Simulation summary

| Crystal | Space group | System | experiment | Method | Result |
|---|---|---|---|---|---|
| EuTcGe | Pnma | - | - | PBE+U | length of lattice vector a 7.685 Å; unit cell dimension b 4.448 Å; cell length c 7.258 Å |
| Co2 Ni4 Pd1 Pt1 | Pmmm, #47 | +1% uniaxial strain along [100] | - | GGA-PBEsol | length of lattice vector a 3.623 Å; unit cell dimension b 3.592 Å; cell length c 7.157 Å; mass density 11.66 g/cc; average nearest-neighbor distance 2.534 Å; smallest first-neighbour distance of nickel 2.531 Å |
| Ca1 Cd1 H1 P1 | P6_3mc, #186 | - | - | HSE | length of lattice vector a 4.249 Å; cell length c 9.813 Å; mass density 3.994 g/cc; average nearest-neighbor distance 2.208 Å; smallest first-neighbour distance of phosphorus 2.578 Å; longest center-to-vertex distance in the P coordination polyhedron 2.578 Å |
| C3H20Cl2N2O5Pt | P-1, #2 | at 1 GPa | C3H20Cl2N2O5Pt (P-1): a = 6.197, b = 8.163, c = 12.978 Å (single crystal, 150 K, single-crystal X-ray diffraction, on the paper's own axes) | r2SCAN+D3(BJ) | length of lattice vector a 6.208 Å; unit cell dimension b 7.421 Å; cell length c 12.90 Å; mass density 2.581 g/cc; average nearest-neighbor distance 1.136 Å; smallest first-neighbour distance of platinum 1.996 Å |
| normal spinel Mg2SnO4 | Fd-3m | - | a = 8.6 Å (H1_1 (spinel type), diffraction), density = 4.74 g/cm³ | r²SCAN | length of lattice vector a 8.567 Å; mass density 4.888 g/cc; average nearest-neighbor distance 2.002 Å |
| Al2 As3 In4 N3 | P3m1, #156 | - | - | r²SCAN | length of lattice vector a 3.775 Å; cell length c 19.12 Å; mass density 5.489 g/cc; average nearest-neighbor distance 2.261 Å |
| Si7 Sn9 | P3m1, #156 | -1.5% biaxial strain in the (0001) plane | - | r²SCAN | length of lattice vector a 4.211 Å; cell length c 28.59 Å; mass density 4.784 g/cc; average nearest-neighbor distance 2.566 Å; smallest first-neighbour distance of silicon 2.348 Å; longest center-to-vertex distance in the Si coordination polyhedron 2.630 Å |
| F6 Mo1 Sr1 | R-3, #148 | - | - | r²SCAN | length of lattice vector a 6.164 Å; cell length c 15.15 Å; mass density 2.974 g/cc; average nearest-neighbor distance 2.018 Å |
| TaNbB3 | Amm2 | +1% uniaxial strain along [010] | - | r²SCAN | length of lattice vector a 3.114 Å; unit cell dimension b 3.335 Å; cell length c 19.40 Å; mass density 10.10 g/cc; average nearest-neighbor distance 2.047 Å; smallest first-neighbour distance of niobium 2.371 Å |
| Cl6 Mo1 | P-31m, #162 | at 0.5 GPa | - | HSE06+D3 | length of lattice vector a 6.089 Å; cell length c 5.586 Å; mass density 2.857 g/cc; average nearest-neighbor distance 2.274 Å; smallest first-neighbour distance of chlorine 2.274 Å; longest center-to-vertex distance in the Cl coordination polyhedron 2.274 Å |
| B4 Fe1 | Pnnm, #58 | +1% uniaxial strain along [010] | B4 Fe1 (Pnnm): a = 4.579, b = 5.298, c = 2.999 Å (diffraction, on the paper's own axes) | r²SCAN | length of lattice vector a 4.500 Å; unit cell dimension b 5.306 Å; cell length c 2.995 Å; mass density 4.601 g/cc; average nearest-neighbor distance 1.763 Å; smallest first-neighbour distance of iron 1.994 Å |
| Hf2SnS4Se2 | P3m1 | at 1 GPa | - | HSE06+D3 | length of lattice vector a 3.657 Å; cell length c 17.89 Å; mass density 6.106 g/cc; average nearest-neighbor distance 2.566 Å; smallest first-neighbour distance of sulfur 2.526 Å; longest center-to-vertex distance in the S coordination polyhedron 2.561 Å |